Compound & Symmetry & System & Functional & Remark & Result & experiment \\
\hline
W$_4$S$_4$Se$_3$Te & Pm & point defect Cr$_{W}$ (site 2 of 4), 25% Cr substitution & r2SCAN+rVV10 & - & calculated widest gap in the density of states around E$_F$ 0.342 eV; calculated energy gap between occupied and unoccupied states 0.342 eV & - \\
MoSSe & Pnma & - & GFN1-xTB (tight binding) & doubtful: it relaxed to a cell whose proportions differ from the given one's by over 8% & calculated widest gap in the density of states around E$_F$ 1.084 eV; calculated energy gap between occupied and unoccupied states 1.084 eV & MoSSe (Janus 1H monolayer, P3m1): optical gap 1.75 eV (monolayer, 77 K, photoluminescence) \\
Ti$_2$HfBa$_3$O$_9$ & Pmm2 & point defect V$_{Ba}^{0}$ (site 2 of 2), 30-atom simulation cell & DFT (r2SCAN) & - & calculated widest gap in the density of states around E$_F$ 2.299 eV; calculated energy gap between occupied and unoccupied states 0.000 eV & - \\
NbVO5 & Cc & - & hybrid DFT (HSE06) & - & calculated widest gap in the density of states around E$_F$ 3.415 eV; calculated energy gap between occupied and unoccupied states 3.415 eV & - \\
InScYN$_3$ & C2/m & point defect Cd$_{In}$ (site 2 of 2), 16.7% Cd substitution & DFT-PBEsol & - & calculated widest gap in the density of states around E$_F$ 1.155 eV; calculated energy gap between occupied and unoccupied states 0.000 eV & - \\
silicon(IV) oxide & Fddd & point defect V$_{O}^{0}$ (site 2 of 2), 36-atom simulation cell & HSE06@PBE & - & calculated widest gap in the density of states around E$_F$ 6.751 eV; calculated energy gap between occupied and unoccupied states 6.751 eV & undoped SiO2 (phase not stated): band gap 9.0 eV (300 K) \\
SnGeO$_4$ & I4$_1$md & - & DFT-PBEsol & - & calculated widest gap in the density of states around E$_F$ 0.696 eV; calculated energy gap between occupied and unoccupied states 0.696 eV & - \\
perovskite barium metastannate & - & point defect V$_{O}^{0}$, 40-atom simulation cell & HSE06@PBE & - & calculated widest gap in the density of states around E$_F$ 1.075 eV; calculated energy gap between occupied and unoccupied states 0.524 eV & undoped BaSnO3 (perovskite, Pm-3m): band gap 3.1 eV \\
Ga$_2$TeSe & P-3m1 & point defect V$_{Te}^{0}$, 32-atom simulation cell & hybrid DFT (HSE06) & - & calculated widest gap in the density of states around E$_F$ 0.436 eV; calculated energy gap between occupied and unoccupied states 0.436 eV & GaTe0.5Se0.5 (alloy, monoclinic, C2/m): band gap 1.8 eV (nanostructure, photoluminescence) \\
Ag3Na5O4 & I4/mmm & neutral Na-on-Ag antisite (site 1 of 2), 24-atom cell & HSE06@PBE & - & calculated widest gap in the density of states around E$_F$ 1.641 eV; calculated energy gap between occupied and unoccupied states 1.641 eV & - \\
W$_4$Se$_7$Te & P3m1 & point defect V$_{Se}^{0}$ (site 6 of 7), 36-atom simulation cell & HSE06@PBE & - & calculated widest gap in the density of states around E$_F$ 0.960 eV; calculated energy gap between occupied and unoccupied states 0.960 eV & - \\
Li$_5$Cl$_4$Br & I4/mmm & - & PBE0@PBE & - & calculated widest gap in the density of states around E$_F$ 7.837 eV; calculated energy gap between occupied and unoccupied states 7.837 eV & - \\
AlInGa2O6 & R3 & Sn substituting for Ga (site 1 of 2), 1 in 8 & r2SCAN+D3(BJ) & - & calculated widest gap in the density of states around E$_F$ 3.020 eV; calculated energy gap between occupied and unoccupied states 0.000 eV & - \\
Al$_3$Ga$_2$As$_5$ & Cm & point defect As$_{Ga}^{0}$ (site 2 of 2), 30-atom simulation cell & DFT-PBEsol & - & calculated widest gap in the density of states around E$_F$ 0.268 eV; calculated energy gap between occupied and unoccupied states 0.268 eV & - \\
Mg$_8$S$_3$Se$_5$ & R3m & - & r2SCAN+D4 & - & calculated widest gap in the density of states around E$_F$ 3.349 eV; calculated energy gap between occupied and unoccupied states 3.349 eV & - \\
LiTaO3 & Cmcm & - & HSE03 & - & calculated widest gap in the density of states around E$_F$ 4.908 eV; calculated energy gap between occupied and unoccupied states 4.908 eV & LiTaO3 (near-stoichiometric ferroelectric LiTaO3, R3c): optical gap 4.7 eV (UV-visible-NIR absorption) \\
Al$_4$Ga$_4$P$_3$As$_5$ & Pm & point defect V$_{Al}^{0}$ (site 4 of 4), 32-atom simulation cell & DFT-PBEsol & doubtful: the moment doesn't fit the electron count, so bands are partly filled on this k-mesh & calculated widest gap in the density of states around E$_F$ 0.839 eV; calculated energy gap between occupied and unoccupied states 0.000 eV & - \\
Li4NI & R-3m & Ni substituting for Li (4-fold site), 6.25% Ni & DFT-PBE & - & calculated widest gap in the density of states around E$_F$ 0.808 eV; calculated energy gap between occupied and unoccupied states 0.000 eV & - \\
Ag$_6$Sc$_3$Na$_3$As$_4$P$_2$ & P321 & point defect V$_{P}^{0}$, 36-atom simulation cell & hybrid DFT (HSE06) & - & calculated widest gap in the density of states around E$_F$ 0.206 eV; calculated energy gap between occupied and unoccupied states 0.000 eV & - \\
In6Ga2PAs7 & Pm & - & PBE0 & - & calculated widest gap in the density of states around E$_F$ 1.148 eV; calculated energy gap between occupied and unoccupied states 1.148 eV & - \\
tungsten(IV) sulfide & - & sheet & DFT (LDA) & - & calculated widest gap in the density of states around E$_F$ 1.813 eV; calculated energy gap between occupied and unoccupied states 1.813 eV & - \\
AlGa$_2$In$_3$P$_6$ & P1 & point defect Cd$_{In}$ (site 1 of 2), on 1 of 9 sublattice sites & DFT-PBE & - & calculated widest gap in the density of states around E$_F$ 1.185 eV; calculated energy gap between occupied and unoccupied states 0.000 eV & - \\
Ge$_3$As$_4$ & P31c & - & hybrid DFT (HSE06) & - & calculated widest gap in the density of states around E$_F$ 0.232 eV; calculated energy gap between occupied and unoccupied states 0.232 eV & - \\
spinel CdIn2O4 & Fd-3m & neutral In vacancy, 28-atom cell & BLYP & - & calculated widest gap in the density of states around E$_F$ 0.604 eV; calculated energy gap between occupied and unoccupied states 0.000 eV & - \\
willemite-II trisilicon tetranitride & I-43d & point defect N$_{i}^{0}$, 28-atom simulation cell & HSE06@PBE & - & calculated widest gap in the density of states around E$_F$ 2.141 eV; calculated energy gap between occupied and unoccupied states 1.479 eV; M$_{tot}$ per cell 1 μB; maximum local spin moment 0.182 μB & undoped Si3N4 (amorphous): band gap 5.0 eV (approximate value) \\
YLuTa2O8 & C2 & Nb substituting for Ta (site 1 of 2), 1 in 4 & PBE0 & - & calculated widest gap in the density of states around E$_F$ 6.091 eV; calculated energy gap between occupied and unoccupied states 6.091 eV & - \\
MoWSeTe$_3$ & P3m1 & point defect W$_{Mo}^{0}$, 24-atom simulation cell & DFT (LDA) & - & calculated widest gap in the density of states around E$_F$ 0.623 eV; calculated energy gap between occupied and unoccupied states 0.623 eV & - \\
NaCl-type strontium monosulfide & - & point defect Na$_{Sr}$, on 1 of 16 sublattice sites & DFT-PBE & - & calculated widest gap in the density of states around E$_F$ 2.672 eV; calculated energy gap between occupied and unoccupied states 0.000 eV & undoped SrS (Fm-3m): band gap 4.1 eV (298 K) \\
ZnMg$_3$Te$_4$ & P-43m & point defect Cl$_{Te}$, on 1 of 16 sublattice sites & PBE0 & doubtful: the k-mesh, or the interpolation on it, may be too coarse & calculated widest gap in the density of states around E$_F$ 2.310 eV & - \\
ZnMgO$_2$ & C2/m & point defect V$_{Zn}^{0}$ (site 1 of 2), 24-atom simulation cell & DFT (r2SCAN) & - & calculated widest gap in the density of states around E$_F$ 3.042 eV; calculated energy gap between occupied and unoccupied states 0.000 eV & Mg0.5Zn0.5O (alloy): band gap 4.5 eV (film, metastable solid solution) \\
alpha-quartz germanium(IV) oxide & - & - & B3LYP & - & calculated widest gap in the density of states around E$_F$ 5.567 eV; calculated energy gap between occupied and unoccupied states 5.567 eV & band gap 6.6 eV (hexagonal, quartz type) \\
gallium(III) phosphate & I-4 & point defect As$_{P}$, on 1 of 5 sublattice sites & HSE06@PBE & - & calculated widest gap in the density of states around E$_F$ 6.041 eV; calculated energy gap between occupied and unoccupied states 6.041 eV & undoped GaPO4 (P3121): band gap 7.1 eV \\